* hexagonal lithium chloride in P63/mmc, (11-20) surface plane, slab thickness = 10.6 Å: PBEsol calculated Eg^dir 6.006 eV; vs measured: bulk LiCl (NaCl structure, Fm-3m): band gap = 9.4 eV
* ZnAlPS, (11-20) film, about 13 Å thick (on the ordered crystal's own axes): HSE06 calculated Eg^dir 2.830 eV
* tetragonal sodium aluminum iodide in I-4, (100) surface plane, slab thickness = 7.1 Å: HSE06 calculated Eg^dir 5.136 eV
* orthorhombic In3Al2N2P3 in Imm2, (100) surface plane, slab thickness = 7.5 Å: HSE12s calculated Eg^dir 1.319 eV
* orthorhombic Hf2SSe3 in Pmn21: HISS calculated Eg^dir 1.677 eV, reciprocal of the direction-averaged inverse hole effective mass 0.304 m₀; vs measured: Hf2SSe3 (alloy, P-3m1): band gap = 1.35 eV (300 K, optical absorption edge)
* tetragonal Ga2GeTe in I-42d, (110) surface plane, slab thickness = 16.8 Å: HSE06 calculated Eg^dir 1.240 eV
* Ba2AuP, (110) film, ≈8-Å-thick layer with the outermost P substituted by As, indices in the ordered crystal's lattice basis: HISS calculated Eg^dir 0.762 eV
* ullmannite-type IrBiTe: HSE12 calculated Eg^dir 1.463 eV
* zinc blende boron monophosphide: r2SCAN+rVV10 calculated Eg^dir 3.640 eV; vs measured: BP (F-43m): smallest direct gap = 4.25 eV (film, photo- and electroreflectance)
* KZnSb in P-6m2, (11-20) surface, 6.7 Å film: HSEsol calculated Eg^dir 1.245 eV
* monoclinic MgPbBr4 in P2/m: HISS calculated Eg^dir 4.791 eV, reciprocal of the direction-averaged inverse hole effective mass 0.839 m₀
* Bi3GaO6 in P21/c: HSE06 calculated Eg^dir 3.093 eV
* tetragonal Tl2HgGeTe4 in I-42m: N12 calculated Eg^dir 0.487 eV
* monoclinic ScInZnSe3 in P21/m, (010) surface plane, slab thickness = 5.8 Å: TASK calculated Eg^dir 2.001 eV
* rhombohedral Bi2S2Te in R3m: GW (G0W0 from r2SCAN) calculated Eg^dir 1.232 eV
* rhombohedral Cd3HgS2Se2 in R3m, (11-20) surface plane, slab thickness = 6.3 Å: HSE06 calculated Eg^dir 2.214 eV